Crystal  Space group  Case  Functional  Average volume per atom [Å³/atom]  observed
CdCaPH  P63mc  -2% biaxial strain in the (0001) plane  HSE06 hybrid DFT  19  -
Ca2SiSe4  Cmmm  -  r2SCAN meta-GGA  27  -
Pt5Sn2  P4/mmm  -  HSE06 hybrid DFT  17  -
C4H5I3O3  P-1  at 6 GPa  HSE06+D3  12  -
MgCuAgSiS4  I-4  -  DFT (PBEsol)  20  -
IrZnCsCl6  P312  -  DFT (PBEsol)  29  -
IrCs2F6  Fm-3m  +1% biaxial strain in the (111) plane  DFT (PBEsol)  20  unstrained IrCs2F6 (P-3m1): volume = 18.78 Å³/atom (296 K, diffraction)
Sn4CuAu2  C2/m  +4.5% biaxial strain in the (010) plane  PET-OMat-S (machine-learned potential)  24  -
As2S3  P-1  -  rev-vdW-DF2  24  volume = 24.42 Å³/atom (diffraction)
CrNbMo2W2C6  Cm  -2.4% biaxial strain in the (001) plane  PET-OMAD-S (machine-learned potential)  10  -
KHCl2  R-3m  -  PET-OMat-S+D3(BJ) (machine-learned potential)  30  -
Al4Nb3  I4/mmm  -  r2SCAN meta-GGA  17  -
NbTiSi4  C2/m  +3% biaxial strain in the (001) plane  r2SCAN meta-GGA  15  -
InTe  Fm-3m  -1.2% uniaxial strain along [111]  DFT (PBEsol)  29  unstrained InTe (Fm-3m): volume = 29.22 Å³/atom (diffraction)
Al2W5  R-3m  -  OFR2  15  -
PbCaSrBaSe4  P-1  P2/m order  HSE06 hybrid DFT  31  -
C4Br6  R-3m  at 4.5 GPa  DFT-LDA  20  -
Al7NiFe2Ru4  C2/m  -  PET-OMat-S (machine-learned potential)  13  -
Hf2VS2Se4  P-3m1  -  HSE06+D3(BJ)  21  -
Ni2AgCu3Al2  R3m  -  SG4  12  -
MoTa7  I4/mmm  +0.5% biaxial strain in the (001) plane  EAM (force field)  18  -
AuIrS4  P2/m  -  DFT (PBEsol)  18  -
In3ZnCo4  P4/mmm  -  r2SCAN meta-GGA  14  -
K2ZrPoO6  Fm-3m  -  AM05  14  -
Ge4SeTe3  Cm  -  HSE06 hybrid DFT  27  -
Ga3AlPAs3  Pmm2  +1.5% uniaxial strain along [100]  SCAN  22  -
Ir2BaB2  I4/mmm  -  r2SCAN meta-GGA  18  -
Ni6PdFe  P-6m2  -  EAM (force field)  12  -
In3Te4  C2/m  -  DFT (PBEsol)  31  -
InSbTe2  R-3m  -  r2SCAN meta-GGA  32  -
α-As  -  +2% uniaxial strain along [1-100]  r2SCAN+D3(BJ)  22  unstrained As (R-3m): volume = 21.30 Å³/atom (4 K, diffraction)
SrB2F8  P-3m1  -  r2SCAN+rVV10  12  SrB2F8 (Pbca): volume = 11.90 Å³/atom (200 K, diffraction)